DFT results

Compound & Space group & Case & Functional & Remark & Result & experiment \\
\hline
monoclinic ordered Hf0.5Zr0.25Ti0.25O2 & Cm & ε_biax = -1% in the (010) plane & SevenNet-0 (machine-learned potential) & - & energy relative to the unstrained cell 2.710 meV/atom; mean in-plane stress, positive in tension -3.206 GPa & - \\
orthorhombic KLaSn2O6 & Amm2 & (010) in-plane biaxial strain of +2%, no out-of-plane cell relaxation & HSE06@PBE & - & calculated smallest direct gap 2.696 eV & - \\
2H-indium arsenide & - & - & AM05 & doubtful & elastic constant C44 21.05 GPa; Poisson's ratio (Hill average) 0.301; Vickers hardness (empirical estimate) 3.722 GPa; longitudinal speed of sound in a polycrystal 3.986 km/s; transverse speed of sound in a polycrystal 2.125 km/s; elastic Debye temperature 230.4 K & InAs (F-43m): Poisson's ratio 0.282 (isotropic average of measured elastic constants), microindentation hardness 3.84 GPa, longitudinal speed of sound 4.28 km/s, transverse speed of sound 2.35 km/s; InAs (zinc blende, F-43m): Debye temperature 247 K \\
trigonal ordered Mg0.25Zn0.75O & P3m1 & uniaxial [0001] strain of -3% & DFT (LDA) & - & calculated smallest direct gap 1.146 eV & Mg0.25Zn0.75O (alloy, wurtzite, P63mc): band gap 3.8 eV (film, 300 K, optical absorption) \\
rhombohedral Rh4PbAs & R-3m & - & PET-OMat-S (machine-learned potential) & - & elastic constant C44 52.98 GPa; Poisson's ratio (Hill average) 0.416; longitudinal speed of sound in a polycrystal 4.161 km/s; transverse speed of sound in a polycrystal 1.580 km/s; elastic Debye temperature 204.2 K & - \\
NbSSe & P-6m2 & -1.5% uniaxial strain along [0001] & PBE+D3(BJ) & - & mean transverse strain 0.105 % & - \\
trigonal MnFeCo4Ni2 & P3m1 & ε_biax = +2% in the (0001) plane & DFT-PBEsol & - & lattice constant a 2.502 Å; lattice constant c 15.77 Å; density 9.005 g/cm³; mean distance to the nearest neighbour 2.420 Å; shortest distance from Mn to its first shell of neighbours 2.374 Å; longest distance from Mn to its first shell of neighbours 2.502 Å & - \\
cubic Ni2AgGe & Fm-3m & - & DFT-PBEsol & - & lowest optical phonon at the zone centre (negative if imaginary) 156.9 cm⁻¹ & - \\
MoSeTe & - & 2D sheet & DFT-r2SCAN & doubtful & electron affinity 4.21 eV & - \\
tetragonal rutile vanadium dioxide & - & under 3 GPa & DFT-r2SCAN & doubtful: it includes the strain energy of another functional's geometry & enthalpy relative to the anatase structure -66.15 meV/atom & - \\
BaB3C5 & Amm2 & - & WC & - & density of states within about 0.2 eV of the Fermi level 0.068 states/eV per atom & - \\
rhombohedral LiSbTe2 & R-3m & - & PW91 & doubtful: it includes the strain energy of another functional's geometry & formation energy -0.44 eV/atom & - \\
orthorhombic SnCdSSe & Pmm2 & - & DFT-PBE & - & calculated smallest direct gap 1.027 eV & - \\
tetragonal ordered YSc0.5In0.5N2 & I-4m2 & - & DFT-PBEsol & - & bulk modulus 178 GPa & - \\
Ge2Sb2Te5 & Cm & -2.4% uniaxial strain along [001] & DFT-PBEsol & - & volume 29.4 Å³/atom & - \\
tetragonal PbCdSTe & P4/mmm & under 0.5 GPa & revPBE & - & density of states within about 0.2 eV of the Fermi level 0.139 states/eV per atom & - \\